Calculated properties

Pb2Sn2SeTe3 in C2/m, (100) surface plane, film thickness 14.5 Å | HSE06 | computed min. direct gap 1.165 eV
MnNi3 in P63/mmc, (0001) surface, 8.1 Å film | HSE06 (remark: doubtful: it includes the strain energy of another functional's geometry) | surface energy 1.54 J/m2
Ca2MoN3 in P-1, C substituting for N (site 2 of 3), 1 in 18 | r2SCAN+rVV10 (remark: doubtful: it includes the strain energy of another functional's geometry) | substitution energy E_sub 2.30 eV
Nb4Cu8Al3Ga in I4/mmm | r²SCAN | V/N 13.8 Å^3/atom
Zn3Ta2O8 in C2/c, Br substituting for O (site 3 of 4), 1 in 16 | HSE06 (remark: doubtful: a missing or small moment may come from starting with too little spin, or none) | computed largest gap near EF 4.750 eV | computed energy separation between the highest filled and lowest empty states 0.000 eV; vs experiment: undoped Zn3Ta2O8 (C2/c): band gap = 4.5 eV (powder, UV-Vis diffuse reflectance)
Mg3ZnCd2S4Se2 in P1 | SCAN0 | optical reflectance for 589 nm light 12.85 % | index of refraction at 589 nm 2.118 | k (589 nm) 0.000 | index of refraction at 193 nm 2.733 | k (193 nm) 0.940
SrZn3Ga intermetallic in I4mm, neutral oxygen interstitial (O_i), 25-atom cell, chemical potentials of the pure elements | WC (remark: doubtful: it includes the strain energy of another functional's geometry) | ΔEf -3.38 eV
Co4GaSe8 in F-43m, (001) surface, 5.0 Å film | PET-OMat-S (machine-learned potential) | surface energy 0.21 J/m2
Ta2CuAl5 intermetallic in P4/mmm, neutral vacant aluminum site (Va_Al) (next to 8 Al and 4 Ta), supercell of 32 atoms | HSE06 | DOS within ~0.4 eV of EF 0.504 states/eV per atom
AlB2-type YB2, yttrium-site cadmium (Cd_Y), substituted fraction x = 1/8 | HSE06 | DOS within ~0.4 eV of EF 0.203 states/eV per atom
ordered Cd0.75Hg0.25O in Pmmm | r2SCAN+D3(BJ) (remark: doubtful: two programs disagree under rev-vdW-DF2) | formation energy referenced to the Pnma phases of HgO and CdO 37.40 meV per atom
Hf2MoZn2 intermetallic in Cmmm, (100) surface plane, film thickness 3.6 Å | BEEF-vdW | workfunction 3.71 eV
scheelite-type LuVO4 in I41/a | r2SCAN+D3(BJ)-ATM (remark: doubtful: it includes the strain energy of another functional's geometry) | formation enthalpy -3.26 eV atom⁻¹
CsCl-type LuCd in Pm-3m, (110) surface, 7.7 Å film | r2SCAN+SOC | surface energy 1.15 J/m2
SrRu2O6 (strontium ruthenium oxide) in P-31m, ruthenium-site osmium (Os_Ru), substituted fraction x = 1/6 | GAM | net spin magnetic moment per cell 0.000 Bohr magnetons | maximum local spin moment 0.001 Bohr magnetons
TiSi3C4 in Cm, (010) surface plane, film thickness 7.8 Å | r²SCAN | E_vac − E_CBM 3.65 eV
AuCu3 intermetallic in Pmmm, gold-site palladium (Pd_Au), substituted fraction x = 1/8 | PBEsol | substitution energy E_sub -0.33 eV
BaCaZn intermetallic, film, in (100) orientation,, thickness t ≈ 14 Å (ordered-cell indices), Mg substitution at the outermost Ca sites | LDA | workfunction 1.78 eV
TiNbWAl5 intermetallic in P4/mmm, aluminum-site gallium (Ga_Al) (next to 6 Al, 2 Nb, 2 Ti and 2 W), substituted fraction x = 1/20 | r²SCAN | substitution energy E_sub 0.17 eV
Pu2BiSb (plutonium bismuth antimonide) in P4/mmm | PBEsol+SOC | computed band gap 0.00 eV
CdSnBeSe3 (cadmium tin beryllium selenide) in P21/m | PBEsol | formation enthalpy -0.45 eV atom⁻¹
WCo3Al2 in P4/mmm, (110) surface, 3.9 Å film | HSE06 | DOS within ~0.2 eV of EF 0.361 states/eV per atom | spin polarization P close to the Fermi level -1.40 % | maximum local spin moment 1.745 Bohr magnetons
α-Mg2C3 | PBEsol | V/N 12.5 Å^3/atom
beta-Al2TiO5 in Cmcm, Se substituting for Al, 1 in 12 | HSE06 | substitution energy E_sub 9.46 eV